formula & space group & case & functional & remark & result & expt. \\
\hline
Pb$_{6}$Se$_{3}$TeS$_{2}$ & #12 & - & WC & doubtful: it includes the strain energy of another functional's geometry & formation enthalpy -0.49 eV/atom & - \\
TaCuZn$_{2}$ & #99 & - & HSE06 & - & electronic density of states near the Fermi level (within about 0.2 eV) 0.319 states/eV per atom; average Fermi velocity 7.856 10⁵ m/s & - \\
HfRuSi & Pnma & - & PET-OMAD-S (machine-learned potential) & - & B$_{0}$ 187 GPa & - \\
CsTaF$_{6}$ & #225 & - & PBEsol & - & formation enthalpy -3.28 eV/atom & - \\
WIn$_{2}$SbO$_{8}$ & #65 & - & HSE06 & - & computed bandgap energy 0.00 eV & - \\
RaMg$_{2}$TeS$_{2}$ & #71 & - & PBEsol & doubtful & ⟨ε$_{∞}$⟩ 5.965; mean long-wavelength refractive index 2.442 & - \\
ScAl$_{5}$N$_{6}$ & #156 & - & PBEsol & - & V/N 11.1 A^3/atom & - \\
Sr$_{2}$RuGa & #160 & - & LDA & - & computed bandgap energy 0.00 eV & - \\
Gd$_{3}$ScO & #221 & biaxial ε$_{∥}$ = +2.4%, (001) plane & PBEsol & not the ground state & electronic density of states near the Fermi level (within about 0.2 eV) 1.095 states/eV per atom; degree of spin polarisation around E$_{F}$ -28.35 %; largest atomic spin magnetic moment 6.975 μ_B; strain energy 8.171 meV/atom; average in-plane stress (tensile positive) 2.288 GPa & - \\
Ba$_{3}$AlN$_{3}$ & #176 & - & r2SCAN & - & lowest zone-centre optic mode frequency (negative when imaginary) 61.14 cm^-1; mean κ$_{lat}$ (T = 300 K) 2.594 W/m-K; phonon thermal conductivity κ$_{ph}$ in the plane normal to c at 300 K 1.936 W/m-K; c-axis phonon thermal conductivity κ$_{ph}$ at T = 300 K 3.911 W/m-K; orientation-averaged phonon thermal conductivity at 300 K for isotopically pure material 2.599 W/m-K & - \\
TeS$_{2}$ & #5 & under +6.75% shear between [001] and [010] & LDA & - & computed minimum direct band gap 1.700 eV & - \\
FeAlH6 & R-3 & - & BEEF-vdW & - & computed bandgap energy 0.25 eV & - \\
Ag2PbSeTe2 & Cmc21 & - & PBEsol & - & V/N 31.6 A^3/atom & - \\
Ra$_{4}$AsP$_{3}$H$_{4}$ & #160 & - & r2SCAN & - & V/N 27.6 A^3/atom & - \\
InBiO3 & R-3 & - & PET-OMat-S (machine-learned potential) & - & mean κ$_{lat}$ (T = 300 K) 3.011 W/m-K; phonon thermal conductivity κ$_{ph}$ in the plane normal to c at 300 K 3.164 W/m-K; c-axis phonon thermal conductivity κ$_{ph}$ at T = 300 K 2.707 W/m-K; orientation-averaged phonon thermal conductivity at 300 K for isotopically pure material 3.012 W/m-K & - \\
orthorhombic PtGe & - & biaxial ε$_{∥}$ = -1.5%, (100) plane & SevenNet-0 (machine-learned potential) & - & strain energy 2.029 meV/atom; average in-plane stress (tensile positive) -1.315 GPa & - \\
bct Si & #139 & +1.5% strain applied along the [001] axis & PBEsol on HSE06 bands + SOC & doubtful & isotropically averaged electron mobility μ$_{e}$ at 300 K 1078 cm²/(V s); electron mobility along the stress direction at 300 K 2428 cm²/(V s); mean electron mobility transverse to the applied stress at 300 K 402.9 cm²/(V s); one-third of the trace of the hole mobility tensor at 300 K 824.8 cm²/(V s); hole mobility parallel to the applied stress at 300 K 577.9 cm²/(V s); mean hole mobility transverse to the applied stress at 300 K 948.2 cm²/(V s) & unstrained Si (diamond cubic, Fd-3m): electron mobility 1450 cm²/(V s) (approximate); unstrained Si (phase not stated): hole mobility 480 cm²/(V s) (300 K, heavy-mass holes) \\
MgZn$_{2}$O$_{3}$ & #71 & - & HSE06 & - & V/N 10.7 A^3/atom & - \\
ZnHfO$_{3}$ & #148 & - & r2SCAN & - & CBM effective mass 0.41 mₑ & - \\
In$_{6}$WO$_{12}$ & #148 & biaxial ε$_{∥}$ = -1.5%, (0001) plane & r2SCAN & - & strain energy 4.903 meV/atom; average in-plane stress (tensile positive) -4.353 GPa & - \\
Nb$_{3}$Se$_{2}$ & #139 & - & rVV10 & - & C$_{33}$ 63.14 GPa; C$_{44}$ 11.52 GPa; VRH Poisson's ratio 0.272 & - \\
hR24-WB$_{3}$ & - & - & r2SCAN & without LO-TO splitting & highest phonon wavenumber at q = 0 (without LO–TO splitting) 980 cm^-1 & - \\
half-Heusler LiZnAs & F-43m & at 1.5 GPa & B1WC & - & computed bandgap energy 1.67 eV & LiZnAs (F-43m) at ambient pressure: band gap 1.51 eV \\
AgGaTe2 & C2 & - & PBE0 & - & computed bandgap energy 1.08 eV & AgGaTe2 (chalcopyrite, I-42d): band gap 1.32 eV (300 K) \\
Ta$_{2}$CrRu & #123 & - & RPA@r2SCAN & - & formation enthalpy -0.31 eV/atom & - \\
CdB$_{2}$SiO$_{6}$ & #148 & - & MACE-MPA-0 (machine-learned potential) & - & C$_{44}$ 46.08 GPa; VRH Poisson's ratio 0.288; v$_{L}$ (polycrystal) 7.659 km/s; S-wave velocity of the polycrystalline material 4.178 km/s; Debye temperature Θ$_{D}$ from the average sound velocity 656.3 K & - \\
Ag$_{2}$CuRu & #119 & - & HSE12s & - & computed bandgap energy 0.00 eV & - \\
VRh$_{3}$ & #221 & -1.5% strain applied along the [111] axis & OFR2 & - & V/N 13.2 A^3/atom & unstrained VRh3 (Pm-3m): volume 13.55 Å³/atom (diffraction) \\
YHf$_{2}$ & #166 & - & MACE-MPA-0 (machine-learned potential) & - & B$_{0}$ 82 GPa & - \\
GaAl$_{2}$B$_{2}$P$_{5}$ & #160 & - & optB88-vdW & - & computed bandgap energy 0.89 eV & - \\
Zn$_{4}$OS$_{3}$ & #31 & - & r2SCAN & - & V/N 17.3 A^3/atom & - \\
FrBiCl6 & R-3 & - & r2SCAN & doubtful & CBM effective mass 1.21 mₑ & - \\